First-principles data

We ran DD-r²SCANH on a neutral missing O atom (4-fold site) in indium titanate (Cmcm, no. 63) (cell size N_atoms = 32) and found that its calculated largest gap near EF is 3.260 eV and its calculated occupied-unoccupied gap is 3.260 eV.
We ran HSE06 on As substituting for Si in high-pressure clinoenstatite (MgSiO3) (C2/c) (1 in 8) and found that its calculated largest gap near EF is 2.372 eV, its calculated occupied-unoccupied gap is 2.108 eV, its total magnetization of the cell is 1 Bohr magnetons and its max. atomic spin moment ms is 0.259 Bohr magnetons. Experimentally, undoped MgSiO3 (enstatite, Pbca) has a band gap of 8.8 eV (300 K, normal-incidence specular reflectance).
When a neutral H interstitial defect in ordered Cd₀.₂Zn₀.₈S (Cm, no. 8) (cell size N_atoms = 30) is calculated with HSE06, the calculated largest gap near EF is 2.341 eV, the calculated occupied-unoccupied gap is 0.254 eV, the total magnetization of the cell is 1 Bohr magnetons and the max. atomic spin moment ms is 0.181 Bohr magnetons. Experimentally, Cd0.2Zn0.8S (alloy, F-43m) has a band gap of 3.25 eV (film, 190 nm, optical absorption).
When a neutral As vacancy in LiBeAs (P63mc) (72-atom cell) is calculated with LDA, the calculated largest gap near EF is 1.018 eV and the calculated occupied-unoccupied gap is 0.000 eV.
When P substituting for Sb in paraelectric SbSI (Pnma) (1 in 8) is calculated with r²SCAN+D3(BJ), the calculated largest gap near EF is 1.888 eV and the calculated occupied-unoccupied gap is 1.888 eV. Experiment gives undoped SbSI (Pnma) a band gap of 1.88 eV.
We ran DD-RSH-CAM on K₂CdAsH (P2₁/m, no. 11) and found that its calculated largest gap near EF is 2.053 eV and its calculated occupied-unoccupied gap is 2.053 eV.
We ran HSE06 on P substituting for Te (site 3 of 6) in Cd₄Zn₃SeTe₆ (R3m, no. 160) (on 1 of 18 sublattice sites) (remark: doubtful) and found that its calculated largest gap near EF is 1.279 eV.
When As substituting for Cu in CZTS (I4̄2m, no. 121) (on 1 of 10 sublattice sites) is calculated with B3PW91, the calculated largest gap near EF is 1.268 eV and the calculated occupied-unoccupied gap is 1.268 eV.